When unstrained CuBr (F-43m) is measured, the volume is 23.09 Å³/atom (diffraction). Within DFT (PBEsol), γ-copper(I) bromide (space group F-43m, cubic) (ε_[110] = +1.6%, uniaxial) is found to have an atomic volume of 21.9 A^3/atom.
CuAu-ordered Ga0.5Al0.5As (space group P-4m2, tetragonal) (ε_[001] = +2%, uniaxial) was studied in RPBE+D3, where its computed bandgap energy equals 0.97 eV.
AgBiPCl (space group Pmn21, orthorhombic) (ε_[100] = +1.5%, uniaxial) was studied in r2SCAN+rVV10, where its strain energy per atom equals 0.918 meV/atom and its σ (uniaxial, tension positive) equals 0.836 GPa.
Within DFT (PBE), Ag2PdSn (space group Pmm2, orthorhombic) is found to have an enthalpy of formation of -0.17 eV/atom.
Within DFT (PBE), tetragonal yttrium oxychloride (space group P4/nmm, tetragonal) ((110)-plane biaxial strain: +4.5%, cell clamped out of plane) is found to have a strain energy per atom of 28.43 meV/atom and an average in-plane stress (tensile positive) of 5.191 GPa.
Within PET-MAD-S 1.6 (machine-learned potential), InGaO3 (space group R3c, rhombohedral) (biaxially strained by +0.8% in the (0001) plane) (remark: without LO-TO splitting) is found to have a highest-frequency Γ mode without LO–TO splitting of 646 cm⁻¹.
PdAg3Au2Sn2 (space group Pm) (+0.5% biaxial strain in the (010) plane) was studied in DFT (PBE), where its first-shell Ag bond distance (max.) equals 3.089 angstrom and its strain perpendicular to the (010) plane equals -0.594 %.
TiVO4 (space group Pmn21, orthorhombic) was studied in PET-OMat-S (machine-learned potential), where its atomic volume equals 11.7 A^3/atom.
TiNbMoSi6 (space group P2) (+2.4% biaxial strain in the (001) plane) was studied in DFT (PBEsol), where its a equals 4.804 angstrom, its lattice parameter b equals 6.649 angstrom, its lattice parameter c equals 4.694 angstrom, its density equals 5.216 g/cm³, its average nearest-neighbor distance equals 2.578 angstrom and its shortest Nb nearest-neighbour distance equals 2.633 angstrom.
Within r2SCAN meta-GGA, FeBiAsS (space group P4/nmm) (remark: doubtful: it includes the strain energy of another functional's geometry) is found to have an enthalpy of formation of 0.12 eV/atom.
Within optB88-vdW, LuScSi2O7 (space group C2) (+3.6% biaxial strain in the (100) plane, other dimensions held) (remark: doubtful) is found to have a hole effective mass (harmonic mean over directions) of 3.528 mₑ.
TiTa2Nb2N5 (space group R3m) (at 8 GPa) was studied in DFT (PBE), where its atomic volume equals 10.3 A^3/atom.
rutile vanadium dioxide (space group P42/mnm, tetragonal) was studied in RPBE, where its mean density of states in a window of roughly ±0.2 eV centred on E_F equals 0.534 states/eV per atom, its spin polarisation near the Fermi level equals 99.47 % and its largest atomic spin magnetic moment equals 1.080 μ_B.
Within DFT (PBEsol), ordered Mg0.5Zn0.5Te (space group P3m1, trigonal) ((0001)-plane biaxial strain: +1.6%, cell clamped out of plane) (remark: without LO-TO splitting) is found to have a highest-frequency Γ mode without LO–TO splitting of 250 cm⁻¹.
When KTa0.5Nb0.5O3 (alloy) is measured, the band gap is 3.6 eV. ordered KTa0.5Nb0.5O3 (space group Pm, monoclinic) was studied in optB88-vdW, where its computed bandgap energy equals 2.02 eV.
ordered PbHf0.5Zr0.5O3 (space group R3m, rhombohedral) was studied in MACE-MPA-0 (machine-learned potential), where its G_Hill equals 57.30 GPa, its Hill-averaged Young's modulus equals 149.3 GPa, its elastic stiffness constant C11 equals 231.5 GPa, its elastic stiffness constant C12 equals 96.81 GPa, its elastic stiffness constant C13 equals 78.02 GPa and its elastic stiffness constant C33 equals 179.9 GPa.
Within optB88-vdW, NbMoS4 (space group P-6m2, hexagonal) (ε_[11-20] = +0.75%, uniaxial) is found to have a mean density of states in a window of roughly ±0.2 eV centred on E_F of 0.446 states/eV per atom.
VMo3S8 (space group P-6m2) (on the lattice of TaMo3S8) was studied in rev-vdW-DF2, where its average nearest-neighbor distance equals 2.406 angstrom and its ⟨d_NN⟩ (V site, 6-fold coordination) equals 2.366 angstrom.
PbSi2C3 (space group P3m1) (at 1.5 GPa) was studied in HSE06@PBE, where its computed minimum direct band gap equals 2.167 eV.
Experiment gives unstrained Ni3Sb (Pmmn) a volume of 13.02 Å³/atom (diffraction). Ni3Sb (space group P63/mmc, hexagonal) (biaxially strained by +1.5% in the (0001) plane) was studied in DFT-LDA, where its atomic volume equals 12.4 A^3/atom.
Experiment gives LaFeO3 (Pnma) a volume of 12.11 Å³/atom (diffraction). rhombohedral lanthanum ferrite was studied in DFT (PBEsol), where its atomic volume equals 11.8 A^3/atom.
Ta3VO10 (space group Pm) (+0.8% biaxial strain in the (001) plane) was studied in DFT (PBE) (remark: doubtful), where its hole effective mass (harmonic mean over directions) equals 2.596 mₑ.
In experiments on unstrained La3AgSiS7 (P63), the volume is 22.67 Å³/atom (293 K, diffraction). La3AgSiS7 (space group P63, hexagonal) (biaxially strained by -1% in the (0001) plane) was studied in SevenNet-l3i5 (machine-learned potential), where its atomic volume equals 22.9 A^3/atom.
Within PBE+U, Sr2NiAl6O12 (space group R-3, rhombohedral) is found to have an enthalpy of formation of -2.86 eV/atom.
Within CHGNet 0.3.0 (machine-learned potential), ordered Ga0.25Al0.75As (space group Amm2, orthorhombic) (ε_[100] = +1.5%, uniaxial) is found to have a strain energy per atom of 0.331 meV/atom and a σ (uniaxial, tension positive) of 0.258 GPa.
Within PET-OMAD-S (machine-learned potential), VHfTaC3 (space group P3m1, trigonal) (biaxially strained by +0.5% in the (0001) plane) is found to have a strain energy per atom of 0.790 meV/atom and an average in-plane stress (tensile positive) of 2.462 GPa.
A sheet of GeSb2Te4 was studied in rev-vdW-DF2 (remark: doubtful), where its ionization potential equals 4.81 eV.
TiSiC2 (space group R3m, rhombohedral) was studied in SevenNet-0 (machine-learned potential), where its atomic volume equals 11.7 A^3/atom.
K2TlBiCl6 (space group Fm-3m) was studied in DFT (PBEsol), where its density equals 3.288 g/cm³, its average nearest-neighbor distance equals 2.968 angstrom, its a equals 11.25 angstrom and its ⟨d_NN⟩ (K site, 12-fold coordination) equals 3.978 angstrom.
GeSi7 (space group R3m) was studied in DFT (PBE), where its average electron effective mass equals 0.27 mₑ.
Within DFT (PBEsol), LuTaSe4 (space group P-4m2, tetragonal) is found to have a density of 8.058 g/cm³, an average nearest-neighbor distance of 2.652 angstrom, an a of 4.530 angstrom, a lattice parameter c of 6.747 angstrom and a mean first-shell distance ⟨R⟩ for the Se site of 2.966 angstrom.
CaCoCr3O8 (space group R-3m) was studied in r2SCAN meta-GGA, where its magnetization M equals 0.54 μB/atom.